According to r²SCAN, CaSnO3 [R-3] has a volume of 13 Å³ per atom. In the lab, CaSnO3 (R-3) shows a volume of 13.29 Å³/atom (diffraction).
According to r²SCAN, K2ZnH4 [Pnma] has a net moment of 0.0 μB per atom.
At the AMSET without the carriers' screening of phonons (r2SCAN's bands fitted to HSE06's, with spin-orbit coupling) level, Br2ClSi [C2/m] shows a mobility of electrons at 600 K by AMSET of 7 cm²/(V s), a peak power factor with electrons at 600 K by AMSET of 1.7 μW/(cm K²), a Seebeck coefficient with 10¹⁹ electrons per cm³ at 600 K by AMSET of -382 μV/K, a peak figure of merit with electrons at 600 K for an assumed lattice of 0.10, a mobility of electrons at 600 K by AMSET along the second-best axis of 8 cm²/(V s) and a rate at which polar phonons scatter electrons in the pure crystal at 600 K of 189.9 per ps.
At the HSE level, Bi2O12W3 [P2_1/c] shows an electronic permittivity of 4.35, a lowest optical vibration at Γ of 35 cm⁻¹ and a highest vibration at Γ, with the longitudinal shift of 1002 cm⁻¹.
At the HSE06+D3 level, Cr2O11Sb2 [R-3m] shows a highest vibration at Γ, without the longitudinal shift, in HSE06 of 1136 cm⁻¹.
At the r²SCAN level, the Ge3Ta5(310) surface [I4/mcm] shows a surface energy of 2.2 J/m².
According to derived from Eliashberg theory (on r2SCAN's linear response, with PBEsol's spin-orbit correction), As2W [C2/m] has a depairing current density without defects of 5.5 MA/cm².
According to a photodiode's simulation (drift-diffusion from r2SCAN and HSE06, with an input set by hand), HfO6Si2 [C2/c] (wavelength: 248, thickness: 2000, diameter: 80, bias: 5, gap: HSE06, bands: semilocal, hole mobility: 29) (remark: with an input set by hand) has a quantum efficiency at 248 nm of 0.00 % and a bandwidth-efficiency product of 0.00 GHz.
At the G0W0@r2SCAN, with spin-orbit coupling where it matters, at 300 K level, O6Sn2Ti [P4_2/mnm] shows a density-of-states mass of the electrons by G0W0 of 1.20 mₑ.
At the r²SCAN level, the Al2Co3Fe(0001) surface [P-3m1] shows a work function of 4.2 eV.
According to r²SCAN, the (11-3) surface of Sr2YIrO6 [P21/c] (remark: perhaps lowered by a distortion) has a surface energy of 1.3 J/m².
According to r²SCAN, U2Ga3Al [P63/mmc] has a net moment of 0.0 μB per atom.
At the isotropic Eliashberg theory in r2SCAN level, NdSb2Th [I4_1/amd] shows a superconducting temperature by isotropic Eliashberg theory in r2SCAN of 0.0 K.
According to r²SCAN, KO8Ru4 [I4/m] has an energy of formation of -1.3 eV per atom.
At the r2SCAN+U level, the Ni2O8Te3(110) surface [C2/c] shows an ionization potential of 6.3 eV.
At the HSE level, F6RhTl3 [Fm-3m] shows a calculated band gap of 3.7 eV.
At the r²SCAN level, the PZr3(111) surface [P4_2/n] shows a surface energy of 1.9 J/m².
According to r2SCAN, harmonic, Ba5In2Sb6 [Pbam] has a root-mean-square displacement of Sb along one axis at 298 K by r2SCAN of 0.1114 Å.
At the HSEsol level, Ge2InLiSe6 [Cc] shows an energy of formation of -0.6 eV per atom.
At the DD-r2SCANH with spin-orbit coupling level, Ca2O3Sr [P-3m1] shows a calculated band gap of 6.4 eV.
At the r²SCAN level, Sc2InN [P63/mmc] shows a shear modulus of 75 GPa and a Young's modulus of 183 GPa.
At the r2SCANh level, DyNO4 [Pcca] shows an electronic permittivity of 3.12, a lowest optical vibration at Γ of 39 cm⁻¹ and a highest vibration at Γ, with the longitudinal shift of 1715 cm⁻¹.
According to r2SCAN+rVV10, Sn6Te5 [C2/m] has a density of 6.57 g/cm³, an energy above competing phases of 139 meV/atom, a cohesive energy of 3.15 eV/atom and a states at Fermi level of 0.37 per eV per atom.
At the r²SCAN level, Zr3CdO [Pm-3m] shows a ratio of the second-greatest to the greatest of the three principal plasma energies of 1, a share of sunlight that a flat surface absorbs of 44 %, a transmittance of daylight through a film 200 nm thick of 0.00 %, a plasmonic quality −ε1/ε2 at 555 nm of 0.00, a reflectance at 555 nm of 48 % and a contrast of the reflectance between polarisations at 555 nm of 0 points.
At the r²SCAN level, NSc2 [R-3m] shows a shear modulus of 56 GPa and a Young's modulus of 143 GPa.
According to r²SCAN, the BaMgO2(01-11) surface [P3_121] has a surface energy of 1.1 J/m².
According to r²SCAN, KNb3O8 [Cmcm] has an energy of formation of -2.9 eV per atom.
According to Boltzmann equation in r2SCAN+rVV10, ordered Mg0.75Zn0.25Te [P-43m] has a share of the lattice thermal conductivity that is tunnelling between modes at 300 K by the Boltzmann equation in r2SCAN of 1.48 %, a ratio of the best direction's lattice thermal conductivity to the worst's at 300 K by the Boltzmann equation in r2SCAN of 1.00, a lattice thermal conductivity in its worst direction at 300 K by the Boltzmann equation in r2SCAN of 11.02 W/(m K), a mean width of the phonons, as a share of their frequency, at 300 K by the Boltzmann equation in r2SCAN of 0.98 % and a mean lattice thermal conductivity at 300 K by the Boltzmann equation in r2SCAN of 11.02 W/(m K).
At the r²SCAN level, Ga5Ni2Y [Immm] shows a phonon-limited resistivity at 300 K along the best direction in r2SCAN of 12.44 μΩ cm, a ratio of the highest to the lowest resistivity by direction in r2SCAN of 1.53, a phonon-limited resistivity at 77 K by Ziman's formula in r2SCAN of 2.69 μΩ cm, a rise of the phonon-limited resistivity with temperature at 300 K in r2SCAN of 0.353 % per K, a Drude lifetime of the electrons at 300 K in r2SCAN of 11.8 fs and a plasma energy in r2SCAN of 5.27 eV.
At the r²SCAN level, La2P6Pd21 [Fm-3m] shows an energy of formation of -0.7 eV per atom.
At the r2SCAN+rVV10 level, AsBa2 [I4/mmm] shows a volume of 37 Å³ per atom. When AsBa2 (I4/mmm) is measured, the volume is 38.07 Å³/atom (diffraction).
According to r²SCAN, N2O3Zr8 [R-3m] has a density of 6.98 g/cm³, an energy above competing phases of 160 meV/atom, a cohesive energy of 6.72 eV/atom and a states at Fermi level of 0.43 per eV per atom.